Calculated properties

* monoclinic AsBi₄P (space group Cm, No. 8): HSE06+D3(BJ) volume 28.2 Å³/atom
* trigonal Al₄As₃In₂N₃ (space group P3m1, No. 156): r2SCAN+SOC volume 17.9 Å³/atom
* tetragonal Cd₅S₃Se₂ (space group I4̄m2, No. 119), -2% axial strain in the [001] direction: DFT (PBEsol) volume 25.9 Å³/atom
* tetragonal Al₆As₅Sb (space group P4̄m2, No. 115), at p = 1 GPa: DFT (r2SCAN) volume 23.6 Å³/atom
* scheelite-type hafnium germanate: MACE-MPA-0 (machine-learned potential) volume 10.6 Å³/atom; vs measured: volume = 10.34 Å³/atom (diffraction)
* tetragonal AgGaGeSe₄ (space group I4̄, No. 82): PET-OMat-S (machine-learned potential) volume 26.4 Å³/atom
* orthorhombic Br₄CsCu₂Li (space group I222, No. 23): vdW-DF3-opt1 volume 29.7 Å³/atom
* tetragonal AgAl₃In (space group I4mm, No. 107): hybrid DFT (HSE06) volume 19.7 Å³/atom